Zr6Zn23As (space group Fm-3m, #225) / DFT (r2SCAN) / plasma frequency ωp: 2.30 eV / rms band velocity at the Fermi level: 2.74 ×10⁵ m/s / product of resistivity and mean free path: 27.1 ×10⁻¹⁶ Ω m²
U2ZrS5 (space group Pnma, #62) / DFT (r2SCAN) / spontaneous magnetization: 0.41 T / spin polarization P at the Fermi energy: 76 %
Ba2Pd3AuGa4 (space group P-4m2, #115) / DFT (r2SCAN) (remark: metallic, and in good metals electrons carry most of the heat) / K/μ: 5.14 / longitudinal speed of sound: 3.37 km s⁻¹ / shear-wave speed cs: 1.32 km s⁻¹ / average speed of sound: 1.50 km s⁻¹ / Debye temperature θD: 160 K / theoretical minimum κL: 0.43 W m⁻¹ K⁻¹
Zn2FeTeO6 (space group P1, #1) / r2SCAN+U / electron m* at 26° relative to [011]: 0.29 m_0 / electron m* at 12° relative to [11−1]: 0.30 m_0 / electron m* at 21° relative to [101]: 0.31 m_0
Ti3AsTe3 (space group P6_3/m, #176) / r2SCAN+rVV10 / plasma frequency ωp: 1.46 eV / rms band velocity at the Fermi level: 2.35 ×10⁵ m/s / product of resistivity and mean free path: 60.4 ×10⁻¹⁶ Ω m² / minimum plasma frequency: 1.08 eV / largest intraband plasma frequency: 2.03 eV / ρλ along the most favorable axis: 31.9 ×10⁻¹⁶ Ω m²
V3W4Mo4 (space group C2/m, #12) / DFT (r2SCAN) / perceptual lightness L*: 80 / CIELAB a* (+ red, − green): 1 / CIE b*: 1 / C* value in CIELAB color space: 1
La7BiSb2N2 (space group I4/mmm) / r2SCAN+rVV10 / density of states at the Fermi level: 0.84 per eV per atom
LiBa2As2 (space group C2/m, #12) / r2SCAN+rVV10 / average electron effective mass: 0.56 m_0
SrThAs2 (space group R-3m) / r2SCAN+rVV10 / calculated minimum vertical band gap in the presence of SOC: 0.82 eV
Zn3TeO6 (zinc orthotellurate) (space group R3, #146) / DFT (r2SCAN) / K/μ: 3.22 / longitudinal speed of sound: 6.08 km s⁻¹ / shear-wave speed cs: 2.85 km s⁻¹ / average speed of sound: 3.21 km s⁻¹ / Debye temperature θD: 433 K / theoretical minimum κL: 1.3 W m⁻¹ K⁻¹
Ag5Cu3HP4O16 (space group C2/c, #15) / DFT (r2SCAN) / E_f: -1.46 eV per atom
MnRhTiSe4 (space group Cm, #8) / hybrid DFT (HSE06) / calculated spin-resolved band gap (one channel): 0.82 eV
KPO3 (potassium metaphosphate) (space group Pnma, #62) / DFT (r2SCAN) / mean Bader charge on potassium atoms: 0.90 e / mean Bader charge on phosphorus atoms: 3.85 e / mean Bader charge on oxygen atoms: -1.58 e
Cu3VO4 (copper(I) vanadate) (space group I-42m, #121) / hybrid DFT (HSE06) / calculated band gap Eg: 1.81 eV [observed: optical gap 1.17 eV (roughly, at an unstated temperature, by diffuse reflectance, on a powder)]
AgIrO3 (space group P-1) / DFT (r2SCAN) / plasma frequency ωp: 0.75 eV / rms band velocity at the Fermi level: 1.08 ×10⁵ m/s / product of resistivity and mean free path: 107 ×10⁻¹⁶ Ω m² / minimum plasma frequency: 0.40 eV / largest intraband plasma frequency: 1.08 eV / ρλ along the most favorable axis: 52.5 ×10⁻¹⁶ Ω m²
RbSrSiO3(OH) (space group P2_1, #4) / hybrid DFT (HSE06) / calculated band gap Eg: 5.74 eV
CaCo2Sn2 (space group C2/m, #12) / DFT (r2SCAN) / net magnetization: 0.00 μB/atom
MnSnF4 (space group P-1) / r2SCAN+U / stiffness coefficient c11: 54.7 GPa / stiffness coefficient c12: 11.7 GPa / stiffness coefficient c13: 16.6 GPa / stiffness coefficient c22: 53.9 GPa / stiffness coefficient c23: 11.5 GPa / stiffness coefficient c33: 66.5 GPa
CrTaO4 (chromium tantalate) (space group C2/m, #12) / r2SCAN+U / E(VB) − E(VB−1) in the spin channel of the valence-band maximum: 0.27 eV
ZrTiSbP (space group P6_3mc, #186) / DFT (r2SCAN) / mean interband ε″ (800–2500 nm): 34
Na2Mn(CO3)(PO4) (space group P2_1/m, #11) / r2SCAN+U / average spin moment ms per Mn site including the moments it induces: 4 Bohr magnetons
La4GeS3 (space group R-3m) / r2SCAN+rVV10 / barycentre of the filled part of the Ge 4p band referenced to the Fermi energy: -1.05 eV / electron occupation of the 3p subshell per sulfur atom: 4.6 / barycentre of the filled part of the S 3p band referenced to the Fermi energy: -4.40 eV
Ba2AgSb (space group Fm-3m, #225) / r2SCAN+rVV10 / average electron effective mass: 0.20 m_0
Y5Rh4Ge10 (space group P4/mbm, #127) / DFT (r2SCAN) / electron occupation of the 4p subshell per germanium atom: 2.8 / barycentre of the filled part of the Ge 4p band referenced to the Fermi energy: -3.14 eV
RhSi (rhodium silicide) (space group P2_1/c, #14) / DFT (r2SCAN) / Bader volume averaged over Rh sites: 16.1 Å³ / Bader volume averaged over Si sites: 10.3 Å³
RbVCl3 (space group P6_3/mmc, #194) / hybrid DFT (HSE06) / calculated band gap Eg: 4.38 eV
Sc6Ni5Ge (space group Cmmm, #65) / DFT (r2SCAN) / mean interband ε″ (800–2500 nm): 22
SrLa2AlN (space group P4/mmm, #123) / r2SCAN+rVV10 / principal EFG component Vzz at the Sr site: -11.8 ×10²¹ V/m² / asymmetry parameter of the electric field gradient at Sr: 0.00 / Sr quadrupolar coupling constant CQ (absolute value): 86.9 MHz / Sr NQR frequency ν_NQR (highest line): 14.5 MHz / principal EFG component Vzz at the La site: -28.3 ×10²¹ V/m² / asymmetry parameter of the electric field gradient at La: 0.11
AgIn (space group P-6m2, #187) / DFT (r2SCAN) / interband contribution to ε2 at 3 eV: 7.0 / interband contribution to ε2 at 5 eV: 2.2
InTi3S6 (space group R-3, #148) / DFT (r2SCAN) / electron occupation of the 5s subshell per indium atom: 1.9 / barycentre of the filled part of the In 5s band referenced to the Fermi energy: -3.36 eV / electron occupation of the 5p subshell per indium atom: 0.9 / electron occupation of the 3d subshell per titanium atom: 2.7 / barycentre of the filled part of the Ti 3d band referenced to the Fermi energy: -3.55 eV / electron occupation of the 3p subshell per sulfur atom: 4.6
BaMnS2 (space group Pnma, #62) / r2SCAN+rVV10 shifted to the HSE06 gap / refractive index n (λ → ∞): 2.31 / ion-clamped dielectric constant: 5.32 / index of refraction at 589 nm: 2.44 / optical anisotropy Δn in the long-wavelength limit: 0.047 / optical anisotropy Δn (589 nm): 0.050 / Abbe no.: 13
Y5GeSe4 (space group I4/m) / DFT (r2SCAN) / volume-normalised absorption cross-section of a small spherical particle in water over 400–700 nm: 16 μm²/μm³ / volume-normalised absorption cross-section of a small spherical particle in water over 700–1350 nm: 25 μm²/μm³